Computed values

## Au$_{2}$Ni$_{3}$Sn$_{2}$ (R$\bar{3}$m, No. 166)
HSE06 results
density of states within about 0.2 eV of the Fermi level: 0.338 states/eV per atom

## Zr2CuAs4 (P-4m2), +1.5% biaxial strain in the (001) plane
r²SCAN results
strain normal to the (001) plane: -2.014 %

## Sr$_{3}$Ag$_{2}$Mg$_{2}$P$_{4}$ (P$\bar{3}$m1, No. 164)
PET-OMat-S (machine-learned potential) results
shear modulus (Hill average): 36.16 GPa
Young's modulus (Hill average): 88.98 GPa
elastic constant C11: 117.6 GPa
elastic constant C12: 38.63 GPa
elastic constant C13: 27.92 GPa
elastic constant C33: 81.69 GPa

## MgRhCuIn (Pmmm, No. 47)
GGA-PBEsol results
bulk modulus: 123 GPa

## MgSc$_{2}$O (R3m, No. 160)
GGA-PBEsol results
lattice constant a: 3.204 Å
lattice constant c: 22.93 Å
density: 3.181 g/cm³
mean distance to the nearest neighbour: 2.446 Å

## Be3CdZn2Te6 (P3m1)
r²SCAN+D3(BJ)-ATM results
hole mass (harmonic mean over directions): 0.405 m_e

## Y2Ni2In (Immm)
r²SCAN+rVV10 results
formation energy: -0.51 eV per atom

## LiCuSc2Te4 (I-42m)
optB88-vdW results
bulk modulus: 36 GPa

## Cs$_{3}$AgTe (P6$_{3}$/m, No. 176), -0.5% uniaxial strain parallel to [0001]
GGA-PBEsol results
theoretical band gap: 0.00 eV

## Na2CdZn3AlGaSe8 (P1)
r²SCAN results
bulk modulus: 48 GPa

## Pt$_{3}$Hg$_{2}$ (P$\bar{3}$m1, No. 164)
HISS results
bulk modulus: 178 GPa

## Ga4AlPAs4 (R3m), -1.5% biaxial strain in the (0001) plane
HSEsol results
theoretical band gap: 1.63 eV

## ZrPt$_{2}$SSe$_{5}$ (P3m1, No. 156), uniaxially strained by +2.25% along [0001], zero transverse strain
HISS+SOC results
theoretical band gap: 0.28 eV

## CsInBr$_{2}$ (R$\bar{3}$m, No. 166)
BLYP results
theoretical smallest direct gap: 3.032 eV

## Sc$_{2}$InAlN$_{4}$ (Cmmm, No. 65)
GGA-PBEsol results
formation energy: -1.25 eV per atom

## SnMo$_{3}$S$_{6}$Te$_{2}$ (P3m1, No. 156)
rVV10 results
theoretical band gap: 0.00 eV

## Ti$_{2}$Ga (I4/mmm, No. 139)
optB86b-vdW results
volume: 16.0 Å³ per atom
experiment: Ti2Ga (P63/mmc): volume = 16.15 Å³/atom (diffraction)

## Gd$_{3}$ScO (Pm$\bar{3}$m, No. 221), at 4.5 gigapascals
HISS results
remark: not the ground state
net magnetic moment: 4.95 μB per atom

## Cu$_{2}$ZnSiS$_{2}$Se$_{2}$ (Fmm2, No. 42), at 2 gigapascals
GGA-PBEsol results
lowest optical phonon at the zone centre (negative if imaginary): 65.85 cm⁻¹

## Zn$_{2}$Cd$_{3}$SSe$_{4}$ (Imm2, No. 44), (001) biaxial strain, ε = -0.75%
M06 results
remark: doubtful: the k-mesh, or the interpolation on it, may be too coarse
theoretical band gap: 2.25 eV

## Zr3Ti3Zn2Si (P-62m)
HSE06 results
formation energy: -0.35 eV per atom

## InGaSeTe (P3m1, No. 156), (0001) biaxial strain, ε = -1%
optB88-vdW results
volume: 31.2 Å³ per atom

## Bi$_{2}$TeSe$_{2}$ (C2/m, No. 12)
LDA results
remark: doubtful: it includes the strain energy of another functional's geometry
energy of mixing from Bi2Te3 and Bi2Se3 in the R-3m structure: -6.292 meV/atom

## ordered GaSe$_{0.5}$S$_{0.5}$ (Cm, No. 8)
PBEsol on HSE06 bands+SOC results
electron mobility at 300 K (mean over directions): 188.9 cm²/(V s)
hole mobility at 300 K (mean over directions): 102.6 cm²/(V s)
experiment: GaSe0.5S0.5 (alloy, P63/mmc): electron mobility = 80 cm²/(V s) (1.5e+12 carriers per cm³, 295 K, Hall mobility, Hall effect)

## Zn$_{3}$Sc$_{2}$O$_{6}$ (R3m, No. 160)
HSE06 results
theoretical smallest direct gap: 3.757 eV

## AcSBr (P4/nmm)
PET-MAD-S 1.6 (machine-learned potential) results
lowest optical phonon at the zone centre (negative if imaginary): 47.77 cm⁻¹

## AuBr3 (P-1), at 4.5 GPa
rVV10 results
remark: without LO-TO splitting
highest zone-center phonon frequency: 234 cm⁻¹

## Al$_{3}$Cu$_{2}$Ni (Imma, No. 74)
r²SCAN results
longitudinal speed of sound in a polycrystal: 6.606 km/s
transverse speed of sound in a polycrystal: 3.781 km/s
elastic Debye temperature: 513.4 K

## ordered Ge$_{0.5}$Si$_{2.5}$C (R3m, No. 160)
HSE06 results
theoretical band gap: 0.00 eV

## InGaAl4P6 (P3m1, trigonal), -3% biaxial strain in the (0001) plane
GGA-PBEsol results
static dielectric constant: 11.1

## BeScAlSe4 (I-4)
GGA-PBEsol results
remark: doubtful
hole mass (harmonic mean over directions): 2.679 m_e

## Ga3AlPAs3 (P3m1), +2% biaxial strain in the (0001) plane
HSE06 results
volume: 23.0 Å³ per atom